First-principles data

With r2SCAN-L, we obtain for the point defect Na_Si in Heusler MnCo2Si (space group Fm-3m) (on 1 of 8 sublattice sites) a near-Fermi-level density of states (DOS, window half-width ≈ 0.4 eV) of 0.356 states/eV per atom, a spin polarization ratio near the Fermi energy of 87.69 %, a net spin magnetization integrated over the cell of 37 Bohr magnetons and a largest single-site spin moment (m_max) of 3.048 Bohr magnetons.
Calculations on CsHg2GaSe4 (space group I222) with SevenNet-0 (machine-learned potential) (remark: without LO-TO splitting) yield a highest Γ-point phonon frequency of 229 cm⁻¹.
As measured, Zn0.75Mg0.25S (alloy, P63mc) has a band gap of 3.95 eV (film, 300 K, optical transmission). Calculations on the point defect Bi_S (site 8 of 8) in MgZn3S4 (space group P3m1) (4.17% Bi doping) with r2SCAN+D4 yield a calculated largest E_g near the Fermi energy of 1.374 eV and a calculated occupied-unoccupied gap of 0.000 eV.
With PET-MAD-S 1.6 (machine-learned potential), we obtain for Sr2Bi3 (space group Immm) an arithmetic mean of the Voigt and Reuss shear moduli of 19.24 GPa, an isotropic Young's modulus in the Voigt–Reuss–Hill (VRH) scheme of 49.13 GPa, a ν_VRH of 0.276, a polycrystalline longitudinal sound velocity of 2.892 km/s, a speed of sound (shear waves, polycrystal) of 1.608 km/s and an elastic Debye temperature θ_D of 161.8 K.